PET-OMat-S (machine-learned potential) predicts that RhGaSb in F-43m (remark: without LO-TO splitting) has a maximum zone-center phonon frequency (no LO-TO splitting) of 169 cm^-1.

MACE-MPA-0 (machine-learned potential) gives KRuO3 in P21/c (remark: without LO-TO splitting) a maximum zone-center phonon frequency (no LO-TO splitting) of 772 cm^-1.

rVV10 predicts that TaWS4 in Pmmn (remark: without LO-TO splitting) has a maximum zone-center phonon frequency (no LO-TO splitting) of 387 cm^-1.

DFT-PBEsol gives In4PAsSb2 in P3m1 (remark: without LO-TO splitting) a maximum zone-center phonon frequency (no LO-TO splitting) of 298 cm^-1.

PET-MAD-S 1.6 (machine-learned potential) gives In5N2As2Sb in Cm (remark: without LO-TO splitting) a maximum zone-center phonon frequency (no LO-TO splitting) of 497 cm^-1.

PET-OMat-S (machine-learned potential) predicts that Hf2NbCN2 in I4mm (remark: without LO-TO splitting) has a maximum zone-center phonon frequency (no LO-TO splitting) of 580 cm^-1.

DFT-PBEsol gives Cu2Si in P-62m (remark: without LO-TO splitting) a maximum zone-center phonon frequency (no LO-TO splitting) of 337 cm^-1.

DFT-PBEsol predicts that Mn3Si (trimanganese silicide) in Pmmn (remark: doubtful; without LO-TO splitting) has a maximum zone-center phonon frequency (no LO-TO splitting) of 403 cm^-1.

DFT-PBEsol gives YCu3Ga2 in P63/mmc (remark: without LO-TO splitting) a maximum zone-center phonon frequency (no LO-TO splitting) of 248 cm^-1.

DFT-PBEsol gives Hf5MoN6 in P-62m (remark: without LO-TO splitting) a maximum zone-center phonon frequency (no LO-TO splitting) of 660 cm^-1.

DFT-PBEsol gives YNi2CuGa4 in R-3m (remark: without LO-TO splitting) a maximum zone-center phonon frequency (no LO-TO splitting) of 227 cm^-1.

DFT-PBEsol gives YInBi2 in P4/mmm (remark: without LO-TO splitting) a maximum zone-center phonon frequency (no LO-TO splitting) of 136 cm^-1.

DFT-PBEsol predicts that In2Al3As5 in Cm (remark: without LO-TO splitting) has a maximum zone-center phonon frequency (no LO-TO splitting) of 354 cm^-1.

PET-OMAD-S+D3(BJ) (machine-learned potential) predicts that GaAl2AsSb2 in I-4m2 (remark: without LO-TO splitting) has a maximum zone-center phonon frequency (no LO-TO splitting) of 353 cm^-1.

MACE-MPA-0 (machine-learned potential) gives Ag7Cu3 in P4/mmm (remark: without LO-TO splitting) a maximum zone-center phonon frequency (no LO-TO splitting) of 202 cm^-1.

SevenNet-l3i5 (machine-learned potential) predicts that YFeB in P4/nmm (remark: without LO-TO splitting) has a maximum zone-center phonon frequency (no LO-TO splitting) of 616 cm^-1.

DFT-PBEsol gives Sc2MnGe2 in P4/mbm (remark: not the ground state; without LO-TO splitting) a maximum zone-center phonon frequency (no LO-TO splitting) of 297 cm^-1.

Measurements on FeMoO4 (C2/m) find a highest zone-centre phonon of 926 cm⁻¹ (nanostructure, Raman). DFT-PBEsol predicts that wolframite-type iron(II) molybdate in P2/c (remark: without LO-TO splitting) has a maximum zone-center phonon frequency (no LO-TO splitting) of 730 cm^-1.

rVV10 predicts that Ni5AlSe2 in I4/mmm (remark: without LO-TO splitting) has a maximum zone-center phonon frequency (no LO-TO splitting) of 319 cm^-1.

PET-OMat-S (machine-learned potential) gives Nb2W2Mo3 in C2/m (remark: without LO-TO splitting) a maximum zone-center phonon frequency (no LO-TO splitting) of 265 cm^-1.

PET-OMAD-S (machine-learned potential) predicts that YSc2N3 in Pmmn (remark: without LO-TO splitting) has a maximum zone-center phonon frequency (no LO-TO splitting) of 635 cm^-1.

MACE-MPA-0 (machine-learned potential) gives MgLa2Y in C2/m (remark: without LO-TO splitting) a maximum zone-center phonon frequency (no LO-TO splitting) of 197 cm^-1.

DFT-PBEsol predicts that HfTaGe in I4/mmm (remark: without LO-TO splitting) has a maximum zone-center phonon frequency (no LO-TO splitting) of 239 cm^-1.

DFT-PBEsol gives CsMgInAs2 in C2/m (remark: without LO-TO splitting) a maximum zone-center phonon frequency (no LO-TO splitting) of 290 cm^-1.

DFT (LDA) gives Co2NiTe6 in P-31m (remark: without LO-TO splitting) a maximum zone-center phonon frequency (no LO-TO splitting) of 250 cm^-1.

Stillinger-Weber (force field) predicts that CdHg3Se2Te2 in R3m (remark: without LO-TO splitting) has a maximum zone-center phonon frequency (no LO-TO splitting) of 240 cm^-1.

SevenNet-0 (machine-learned potential) gives RbNbS3 in Cmc21 (remark: without LO-TO splitting) a maximum zone-center phonon frequency (no LO-TO splitting) of 476 cm^-1.

DFT-PBEsol gives GaBP2 in P3m1 (remark: without LO-TO splitting) a maximum zone-center phonon frequency (no LO-TO splitting) of 726 cm^-1.

DFT-PBEsol gives Au2PdSn in I-4m2 (remark: without LO-TO splitting) a maximum zone-center phonon frequency (no LO-TO splitting) of 146 cm^-1.

PET-OMAD-S (machine-learned potential) predicts that V11Pt in Immm (remark: without LO-TO splitting) has a maximum zone-center phonon frequency (no LO-TO splitting) of 286 cm^-1.

DFT-PBEsol gives TaRuCoGa in F-43m (remark: without LO-TO splitting) a maximum zone-center phonon frequency (no LO-TO splitting) of 210 cm^-1.

DFT-PBEsol gives LiRaAgAs2 in I-4m2 (remark: without LO-TO splitting) a maximum zone-center phonon frequency (no LO-TO splitting) of 317 cm^-1.